Simulation summary

With r2SCAN+rVV10, we obtain for rhombohedral Rb2BiSe6 in R-3 an E_f of -0.6 eV atom⁻¹.
Calculations on xenotime-type lutetium(III) phosphate with r²SCAN yield an E_f of -3.3 eV atom⁻¹. In experiments on it, the formation enthalpy is -1956 kJ/mol, or -3.378 eV/atom (powder, 298.15 K, oxide-melt solution calorimetry).
With r²SCAN, we obtain for hexagonal MgCu2Si in P63/mmc an E_f of -0.1 eV atom⁻¹.
With r²SCAN, we obtain for cubic Ca3LuPd4 in Im-3m an E_f of -0.7 eV atom⁻¹.